DFT results

InBr [No. 63]; HSE06; calculated band gap E_g 1.2 eV [experiment: band gap 2.13 eV (single crystal, 2 K, wavelength-modulated absorption)]
Sr₂ClF₃ [No. 164]; HSE06; calculated band gap E_g 7.6 eV
YIr₃GaSi [No. 51]; r2SCAN; calculated band gap E_g 0.0 eV
Cs₄BeAs₂ [No. 166]; HSE06; calculated band gap E_g 1.5 eV
Tl8B2Se6BrCl [Amm2]; DD-r2SCANH with spin-orbit coupling; calculated band gap E_g 2.1 eV
Rb3Nb2V3O14 [P31m]; r2SCAN; calculated band gap E_g 2.6 eV
Sr₂HgMoO₆ [No. 14]; r2SCAN; calculated band gap E_g 1.9 eV
BaTaNbO6 [P2]; r2SCAN; calculated band gap E_g 2.9 eV
Li₂BaTiO₄ [No. 121]; r2SCAN; calculated band gap E_g 5.1 eV
γ-GaSe [No. 160], start: r²SCAN; GW (G0W0 from r2SCAN); calculated band gap E_g 2.1 eV [experiment: band gap 2.0 eV]
Föppl-structure Li₂O₂; HSE06; calculated band gap E_g 4.3 eV [experiment: optical gap 3.0 eV (powder, 295 K, UV/Vis diffuse reflectance)]
HgWO₄ [No. 15]; HSE06; calculated band gap E_g 3.7 eV
cubic Pb₂MgTeO₆; DD-r2SCANH with spin-orbit coupling; calculated band gap E_g 4.5 eV
Ti₃Se₂S₄ [No. 12]; r2SCAN; calculated band gap E_g 0.0 eV
CdHSI [No. 31]; DD-r2SCANH with spin-orbit coupling; calculated band gap E_g 2.8 eV
HoCu3Br6 [R3]; r2SCAN (remark: 4f levels left out); calculated band gap E_g 2.8 eV
BNH₂ [No. 160]; r2SCAN; calculated band gap E_g 5.4 eV
BaPbMo₂O₈ [No. 82]; r2SCAN; calculated band gap E_g 3.6 eV
Nb2Pd2Ga [I4/mmm]; r2SCAN; calculated band gap E_g 0.0 eV
TlMo₃Se₃ [No. 176]; r2SCAN+rVV10; calculated band gap E_g 0.0 eV [experiment: band gap 0 eV (Fe3Te3Tl type, a metal, no gap)]
NaSmSe2 [R3m]; HSE06 (remark: 4f levels left out); calculated band gap E_g 2.5 eV
o-LiBH₄; evGW0; calculated band gap E_g 11.0 eV
KBaScF6 [P3]; HSE06; calculated band gap E_g 9.3 eV
Sr2IrH5 [I4mm]; HSE06; calculated band gap E_g 1.2 eV